DFT results

When the (11-20) surface of wurtzite CdS (P63mc) (6.2 Å film) is calculated with HSE06@PBE, the ionization energy is 6.73 eV. Experiment gives CdS (P63mc) an ionisation energy of 7.21 eV.

When a freestanding sheet of ordered TiS1.5Se0.5 (Cm) (3 monolayers) is calculated with PBE+rVV10L (remark: doubtful), the ionization energy is 6.02 eV.

We ran vdW-DF-cx on fcc calcium and found that its theoretical band gap is 0.00 eV. Experimentally, Ca (Fm-3m) has a band gap of 0 eV (a metal, no gap).

We ran optB88-vdW on a freestanding sheet of GeBiInTe4 (R3m) (2 monolayers) and found that its theoretical band gap is 0.00 eV.

When P_O in Li2NbBiO6 (R-3) (with 16.7% phosphorus) is calculated with DFT-PBE, the mean distance from the doped site to its 3 nearest neighbours is 2.412 Å and the change in volume per atom is 36.10 %.

We ran DFT-r2SCAN on MnSnAs2O8 (C2/m) and found that its largest spin moment on one atom is 4.530 μB.

We ran optB88-vdW on Hf3Ti3Mo2N4 (C2) and found that its density of states within about 0.4 eV of the Fermi level is 0.587 states/eV per atom.

When HfVN2 (11-20) (P-6m2) (thickness t = 4.5 Å) is calculated with DFT-PBE, the surface energy is 2.00 J/m2.